Computed values

Formula, Space group, Case, experiment, Functional, Result
gallium, "R-3m, No. 166", -, -, r²SCAN, frequency of the lowest Γ-point optical mode (negative values denote imaginary frequencies) 46.98 cm^-1
CeAu2Cd, Fm-3m, -, -, v2-sregTM, theoretical VBM–CBM gap 0.00 eV
CoAsO4, C2/m, -1.2% biaxial strain in the (100) plane, -, r2SCAN+D3(BJ), frequency of the lowest Γ-point optical mode (negative values denote imaginary frequencies) 243.4 cm^-1
CaP4, "P2_1/c, No. 14", -, -, GGA-PBEsol, average volume per atom 22.6 A^3/atom
HfCaN2, "I4_1/amd, No. 141", -, -, r²SCAN, ρ 7.959 g/cc; mean nearest-neighbor separation 2.214 Å; lattice parameter a 4.654 Å; c-axis lattice parameter 9.499 Å; ⟨d⟩ from the Ca site to its 6 NNs 2.416 Å
Mg2HgBeSe4, "R3m, No. 160", on the lattice of BeHgMg2S4, -, r2SCAN+D4, theoretical minimum direct band gap 1.648 eV
SrZrSb, I4/mmm, -, -, HSE, average volume per atom 29.7 A^3/atom
γ-CuI, F-43m, -, "band gap 3.1 eV (γ, direct)", LDA, theoretical VBM–CBM gap 1.26 eV
Zr2Hf4Mg3, "P-1, No. 2", -, -, LDA, density of states within about 0.4 eV of the Fermi energy 0.766 states/eV per atom
digallium triselenide, "Pnma, No. 62", -, "Ga2Se3 (β, Cc): band gap 1.98 eV (300 K, indirect, optical absorption)", HSE, theoretical VBM–CBM gap 2.07 eV
Cr3Si-type Nb3Si, -, +2% biaxial strain in the (001) plane, unstrained Nb3Si (Pm-3m): volume 18.79 Å³/atom (diffraction), GGA-PBEsol, average volume per atom 16.6 A^3/atom
PdNa2S2, "Cmc2_1, No. 36", -, -, HSE, average volume per atom 20.1 A^3/atom